[PBEsol] antifluorite Na₂Te: theoretical VBM–CBM gap = 2.03 eV
[r²SCAN] AlAs, uniaxial strain ∥ [110]: -1.2%: effective mass of electrons = 0.32 mₑ; vs lab value: unstrained AlAs (zincblende, F-43m): electron mass 0.35 m_e (X minimum)
[rVV10] WMoIrPt (Pmm2, orthorhombic): V/N = 15.7 Å3/atom
[PBEsol] Al₃NP₂ (P3m1, trigonal) (remark: without LO-TO splitting): highest Γ-point phonon frequency = 667 cm-1
[HSE06] wurtzite ZnTe, uniaxial strain ∥ [0001]: +0.8%: theoretical lowest direct bandgap = 2.267 eV; vs lab value: ZnTe (P63mc): band gap 2.3 eV (nanostructure, micro-photoluminescence of single nanowires at room temperature)
[SevenNet-0 (machine-learned potential)] B₂NP (I4̄2d, tetragonal): lowest zone-centre optic mode frequency (negative when imaginary) = 326.5 cm-1
[B3PW91] α-GeTe (R3m), +1.2% biaxial strain in the (0001) plane: theoretical lowest direct bandgap = 1.370 eV
[PBEsol] Al₂PAs (R3̄m, rhombohedral): Debye temperature from elastic wave velocities = 456.7 K
[PBEsol] CaNiF₃ (Pm3̄m, cubic): mass density = 3.917 g/cm3, average nearest-neighbor distance = 2.188 Å, a-axis lattice constant = 4.042 Å, mean distance d_avg of the 2 nearest atoms from the F site = 2.021 Å
[PET-OMAD-S (machine-learned potential)] Cs₂PdC₂ (P3̄m1, trigonal): compression modulus = 32 GPa
[PET-OMAD-S (machine-learned potential)] AlInP₂ (P4̄m2, tetragonal): V/N = 22.8 Å3/atom
[r²SCAN] delta-TiH2 (Fm-3m): average DOS within approximately ±0.2 eV of the Fermi level = 0.552 states/eV per atom, mean Fermi speed = 1.980 10⁵ m/s, ħω_p (directional average) = 2.939 eV, directionally averaged resistivity–mean free path product = 10.89 10⁻¹⁶ Ω m²
[PBEsol] HfTi3Ni4Sn4 (P-43m): enthalpy of formation = -0.61 eV atom⁻¹
[PET-OMat-S (machine-learned potential)] Mo3TiN4 (Pm-3m): V/N = 10.0 Å3/atom
[AM05] Rb (Im-3m), at 6 GPa: average DOS within approximately ±0.2 eV of the Fermi level = 0.928 states/eV per atom, mean Fermi speed = 5.560 10⁵ m/s, ħω_p (directional average) = 4.161 eV, directionally averaged resistivity–mean free path product = 16.62 10⁻¹⁶ Ω m²; vs lab value: Rb (Im-3m) at ambient pressure: plasma energy 3.65 eV (from optical plasma edge, core polarisation neglected)
[PBEsol] Nb, under 6 GPa: a-axis lattice constant = 3.241 Å, mass density = 9.064 g/cm3, average nearest-neighbor distance = 2.807 Å, distance from niobium to the closest atom in its first coordination shell = 2.807 Å, maximum first-shell Nb–neighbour separation r_max = 2.807 Å, dilatation ΔV/V = -3.018 %; vs lab value: Nb (bcc, Im-3m) at ambient pressure: a = 3.307 Å; Nb (cubic, Im-3m) at ambient pressure: density 8.55 g/cm³
[PBEsol on HSE06 bands+SOC] zincblende BN, under biaxial strain of -0.5% in the (111) plane: mean mobility of electrons over crystal directions at 300 K = 1231 cm²/Vs, directionally averaged electron mobility in the plane of the applied strain at T = 300 K = 1242 cm²/Vs, electron drift mobility at 300 K, perpendicular to the strain plane = 1208 cm²/Vs, orientation-averaged mobility of holes at 300 K = 382.6 cm²/Vs, average hole mobility in the strained plane at 300 K = 441.7 cm²/Vs, 300 K hole mobility in the direction normal to the strained plane = 264.6 cm²/Vs; vs lab value: BN (cubic, F-43m): hole mobility 500 cm²/(V s) (300 K, p-type, acceptor concentration 5e18 cm-3); BN (zincblende, F-43m): electron mobility 200 cm²/(V s) (n-type, highest achieved, donor density 6e16 cm-3)
[mBJ] YGaN₂ (P3m1, trigonal), under biaxial strain of -1.5% in the (112̄0) plane: theoretical lowest direct bandgap = 2.426 eV
[r²SCAN] zinc-blende BeSe (F-43m): effective mass of electrons = 0.35 mₑ
[WC] SiGe (P6̄m2, hexagonal), ε_biax = -3.6% in the (101̄0) plane, all other strains zero: strain energy per atom = 39.05 meV/atom, mean in-plane stress σ∥ (positive = tensile) = -8.713 GPa
[PBEsol] LiMgP (F-43m), on the lattice of LiMgAs: theoretical lowest direct bandgap = 1.932 eV
[HSE06] cubic BAs (F-43m), +2.4% biaxial strain in the (111) plane, other dimensions held: theoretical lowest direct bandgap = 3.882 eV; vs lab value: unstrained BAs (zinc blende, F-43m): smallest direct gap 4.12 eV (300 K, spectroscopic ellipsometry)
[PBEsol] AlBP₂ (P4̄m2, tetragonal), under biaxial strain of -2.25% in the (110) plane: isotropic aggregate VP = 9.169 km s⁻¹, aggregate shear-wave velocity VS = 5.262 km s⁻¹, Debye temperature from elastic wave velocities = 701.2 K
[r²SCAN] PbHCl (P4/nmm, tetragonal) (remark: doubtful): hole eff. mass (directional harmonic avg.) = 0.423 mₑ
[PBE] CoMoSi₄ (P4/mmm, tetragonal): theoretical VBM–CBM gap = 0.00 eV
[PET-OMat-S (machine-learned potential)] 2H delafossite CuYO₂: V/N = 15.6 Å3/atom
[PBE] ScInGaN₃ (P3m1, trigonal) (remark: doubtful: it includes the strain energy of another functional's geometry): enthalpy of formation = -0.47 eV atom⁻¹
[PBE] CsRb₃Pd₂C₄ (Cm, monoclinic) (remark: doubtful): hole eff. mass (directional harmonic avg.) = 0.541 mₑ
[PBE0@PBE] CdZn2S3 (I-4m2): theoretical lowest direct bandgap = 3.479 eV
[PBEsol] HfMo2 (Fd-3m): V/N = 17.5 Å3/atom; vs lab value: volume 17.93 Å³/atom (diffraction)
[SevenNet-0 (machine-learned potential)] NbAlC (P4/nmm, tetragonal): V/N = 12.9 Å3/atom
[PBEsol] Al₂PSb (P4̄m2, tetragonal): elastic stiffness c33 = 100.1 GPa, elastic stiffness c44 = 45.11 GPa, polycrystalline Poisson's ratio ν (Hill average) = 0.273, estimated Vickers hardness (empirical correlation) = 5.434 GPa, isotropic aggregate VP = 5.734 km s⁻¹, aggregate shear-wave velocity VS = 3.202 km s⁻¹